When unstrained SbSBr (Pnma) is measured, the band gap is 2.2 eV. We ran PBE0@PBE on SbSBr (space group Pnma) (-1.2% biaxial strain in the (100) plane) and found that its calculated direct band gap is 3.222 eV.
We ran DFT (LDA) on ZnBi2SnO6 (space group R3, #146) and found that its calculated direct band gap is 3.197 eV.
When CdSnGe2O7 (space group C2) (-1.6% biaxial strain in the (001) plane) is calculated with DFT-PBEsol, the calculated direct band gap is 2.012 eV.
We ran HSE06@PBE on GaAl3P2As2 (space group Pm, #6) and found that its calculated direct band gap is 2.048 eV.
We ran DFT (LDA) on Y2ScAlN4 (space group R3m, #160) and found that its calculated direct band gap is 1.046 eV.
We ran DFT (LDA) on Cs2Zn3N2S (space group P6/mmm, #191) and found that its calculated direct band gap is 0.579 eV.
Experimentally, unstrained WSe2 (P63/mmc) has a smallest direct gap of 1.62 eV (300 K, piezoreflectance). We ran PBE+D3(BJ) on 2H-WSe2 (space group P6_3/mmc, #194) (-0.8% biaxial strain in the (0001) plane) and found that its calculated direct band gap is 1.667 eV.
We ran DFT (r2SCAN) on SnZnO2 (space group C2/m, #12) and found that its calculated direct band gap is 1.293 eV.
When ordered Sn0.4Ge0.6Te (space group Cm, #8) (+0.8% biaxial strain in the (001) plane) is calculated with DFT-PBE, the calculated direct band gap is 0.525 eV.
When In2AlAs3 (space group P3m1, #156) is calculated with DFT (LDA) (remark: doubtful: the gap is so narrow that the bands may be crossed or inverted), the calculated direct band gap is 0.119 eV.
When AlN (wurtzite, P63mc) at ambient pressure is measured, the band gap is 6.2 eV (298 K). We ran HSEsol on wurtzite AlN (space group P6_3mc, #186) (at 6 GPa) and found that its calculated direct band gap is 5.603 eV.
Measurements on unstrained RuSi (P213) find a band gap of 0.26 eV (electrical transport). When FeSi-type RuSi (+1.5% biaxial strain in the (001) plane) is calculated with DFT-PBEsol (remark: doubtful: the gap is so narrow that the bands may be crossed or inverted), the calculated direct band gap is 0.301 eV.
We ran PBEsol0 on ScSi2VO8 (space group I-4m2, #119) and found that its calculated direct band gap is 3.135 eV.
Experiment gives Mg0.25Zn0.75O (alloy, wurtzite, P63mc) a band gap of 3.8 eV (film, 300 K, optical absorption). We ran HSE06+D3(BJ) on MgZn3O4 (space group Cm) and found that its calculated direct band gap is 2.941 eV.
When RDP (RbH2PO4) (space group I-42d, #122) is calculated with DFT-PBE, the calculated direct band gap is 5.416 eV.
When MgLa2SiO6 (space group P4/mmm, #123) is calculated with PW91, the calculated direct band gap is 3.253 eV.
When LiICl2 (space group R-3m, #166) is calculated with HSE06@PBE, the calculated direct band gap is 3.046 eV.
Measurements on unstrained Y2O3 (cubic, Ia-3) find a band gap of 5.6 eV. When Y2O3 (space group P2_1/m, #11) (+1.5% biaxial strain in the (010) plane) is calculated with GLLB-SC, the calculated direct band gap is 5.899 eV.
We ran HSE06@PBE on In3GaSe2S2 (space group P3m1, #156) (at 6 GPa) and found that its calculated direct band gap is 1.585 eV.
When SnPt2S3Se3 (space group P3m1, #156) is calculated with rev-vdW-DF2, the calculated direct band gap is 0.772 eV.
We ran LDA+U on MgSnO3 (space group C2/m, #12) and found that its calculated direct band gap is 2.228 eV.
We ran GFN1-xTB (tight binding) on TiMoS2Se2 (space group P3m1, #156) (remark: doubtful: it relaxed to a cell whose proportions differ from the given one's by over 8%) and found that its calculated direct band gap is 0.446 eV.
When unstrained Nb2O5 (orthorhombic T-phase, Pbam) is measured, the band gap is 3.42 eV (powder, UV-vis spectroscopy). We ran DFT-PBE on Nb2O5 (space group Pmmn) (+2% uniaxial strain along [001], other dimensions held) and found that its calculated direct band gap is 2.980 eV.
We ran PBE0@PBE on Ga3AlSbPAs2 (space group Pm, #6) and found that its calculated direct band gap is 1.892 eV.
When Zr2HfO6 (space group P-3m1, #164) (at 10 GPa) is calculated with WC, the calculated direct band gap is 3.717 eV.
We ran DFT-PBEsol on TiNiSi (space group F-43m, #216) and found that its calculated direct band gap is 1.289 eV.
We ran GW (G₀W₀@PBEsol) on ScPtSb (space group F-43m) (on the lattice of ScNiSb) and found that its calculated direct band gap is 2.118 eV.
When Ba2WO5 (Pnma) is measured, the band gap is 3.9 eV (powder, UV-vis diffuse reflectance). We ran HSE06@PBE on Ba2WO5 (space group Pnma, #62) and found that its calculated direct band gap is 4.531 eV.
We ran rVV10 on a 2D sheet of GeS and found that its calculated direct band gap is 1.848 eV.
We ran DFT-PBE on ScPb2SbO6 (space group P4/mmm, #123) (+1.2% biaxial strain in the (100) plane) and found that its calculated direct band gap is 2.097 eV.
We ran PBE0@PBE on MgCdZn2Te4 (space group Pm, #6) and found that its calculated direct band gap is 2.778 eV.
When ordered Mg0.75Hg0.25Te (space group R3m, #160) is calculated with r²SCAN+rVV10, the calculated direct band gap is 1.075 eV.